1. AuPdBa2P2 [P-6m2]: r2SCAN meta-GGA G_VRH 35.58 GPa, Hill-averaged Young's modulus 91.04 GPa, stiffness matrix element C11 131.6 GPa, stiffness matrix element C12 58.72 GPa, stiffness matrix element C13 35.27 GPa, stiffness matrix element C33 106.3 GPa
2. B4CO4 [I-4], at 2.5 GPa: r2SCAN meta-GGA lowest optical-branch frequency at the BZ center (negative for an imaginary mode) 492.1 cm⁻¹, directionally averaged lattice thermal conductivity κ_L at 300 K 145.5 W m⁻¹ K⁻¹, lattice thermal conductivity κ_⊥ (normal to c) at 300 K 147.6 W m⁻¹ K⁻¹, lattice thermal conductivity κ_L along c at 300 K 141.2 W m⁻¹ K⁻¹, direction-averaged lattice contribution to the thermal conductivity at 300 K with every element isotopically pure 154.4 W m⁻¹ K⁻¹
3. PtNbHf2 [Fm-3m]: r2SCAN meta-GGA λ_ep 0.588, mean free path of electrons at 300 K 3.322 nm
4. Al2InB2N5 [Imm2], -3% uniaxial strain along [001]: HSE06 hybrid DFT lowest optical-branch frequency at the BZ center (negative for an imaginary mode) 144.2 cm⁻¹
5. Hf2Mn3Fe [R-3m], +1% uniaxial strain along [0001]: OFR2 magnetization M 0.60 μB/atom
6. RhPt5Zr4Y2 [I4/mmm]: r2SCAN meta-GGA transverse sound velocity v_t of the polycrystalline aggregate 1.768 km/s, Debye temperature derived from elastic moduli 220.6 K
7. CdAl4P4Se [R3m]: HSE12 calculated minimum vertical band gap 3.421 eV
8. Mn2CaP2 [P-3m1], -0.75% uniaxial strain along [0001]: HSE06 hybrid DFT (remark: doubtful; without LO-TO splitting) top zone-centre optical mode 277 cm⁻¹
9. AlCd3ScO6 [R3m]: MACE-MPA-0 (machine-learned potential) (remark: without LO-TO splitting) top zone-centre optical mode 634 cm⁻¹
10. Nb2B [R3m], on the lattice of Zr2B: r²SCAN+SOC DOS within ~0.2 eV of E_F 0.850 states/eV per atom
11. InNi5 [P-62m]: DFT (PBEsol) DOS within ~0.2 eV of E_F 1.381 states/eV per atom, spin polarization P close to the Fermi level -53.17 %, G_VRH 64.24 GPa, Hill-averaged Young's modulus 172.6 GPa, stiffness matrix element C11 257.2 GPa, stiffness matrix element C12 147.5 GPa
12. PdNi5 [R32]: EAM (force field) bulk modulus B_0 156 GPa
13. strontium aluminate [Pnma]: DD-r²SCANH calculated bandgap energy 7.84 eV; vs experiment: SrAl2O4 (P21): band gap 6.5 eV
14. Pt2SSe2Te [P3m1]: BEEF-vdW stiffness matrix element C33 10.54 GPa, stiffness matrix element C44 6.01 GPa, Poisson's ratio (Voigt–Reuss–Hill average) 0.234
15. CdRh2Pt [Cmmm]: PBEsol+DMFT largest long-lived d-shell local moment in the paramagnetic state 0.143 μ_B, largest instantaneous d-shell magnetic moment 1.214 μ_B, quasiparticle mass enhancement factor m*/m_b 1.197
16. CdCuHf [P4/nmm]: AM05 volume 18.1 Å³/atom